Simulation summary

Q: What does PBE give for Ni2Ga3 (P-3m1) (+2% biaxial strain in the (0001) plane, other dimensions held)?
A: The density of states within about 0.2 eV of the Fermi energy is 0.298 states/eV per atom.

Q: What does PBE give for B2 ScCu (Pm3̄m, #221)?
A: The density of states within about 0.2 eV of the Fermi energy is 0.703 states/eV per atom, the average band velocity magnitude at EF is 4.794 10⁵ m/s, the GH is 41.04 GPa, the E_Hill is 106.5 GPa, the elastic stiffness coefficient c11 is 131.6 GPa and the elastic stiffness coefficient c12 is 65.96 GPa.

Q: What does PET-OMAD-S (machine-learned potential) give for ordered Hf₀.₇₅Zr₀.₂₅C (Pm3̄m, #221)?
A: The GH is 152.9 GPa, the E_Hill is 373.3 GPa, the highest phonon frequency at q = 0 for the cell used in the calculation is 554.0 cm-1, the excess enthalpy over a mechanical mixture of Fm3̄m ZrC and Fm3̄m HfC is 3.421 meV atom⁻¹, the polycrystalline Poisson's ratio ν (Hill average) is 0.221 and the longitudinal sound velocity vl (polycrystalline) is 6.139 km s⁻¹.

Task: estimate the PBEsol result for nitratine (nitrate of soda) (R3̄c, #167).
Answer: average volume per atom 12 Å3/atom
Experimentally, it has a volume of 12.69 Å³/atom (diffraction).

Q: What does PBE give for δ-hafnium(III) nitride (+3% biaxial strain in the (001) plane) (remark: without LO-TO splitting)?
A: The highest Γ-point phonon frequency is 510 cm-1.

Q: What does vdW-DF-cx give for NbN (P-62m)?
A: The theoretical energy band gap is 0.0 eV.
Experiment gives NbN (phase not stated) a band gap of 0 eV (a metal, no gap).

Q: What does PBEsol give for Ti₂MoRu (P4/mmm, #123)?
A: The formation enthalpy is -0.4 eV/atom.

Task: estimate the r2SCAN result for AgAl₃ (I4/mmm, #139).
Answer: average volume per atom 17 Å3/atom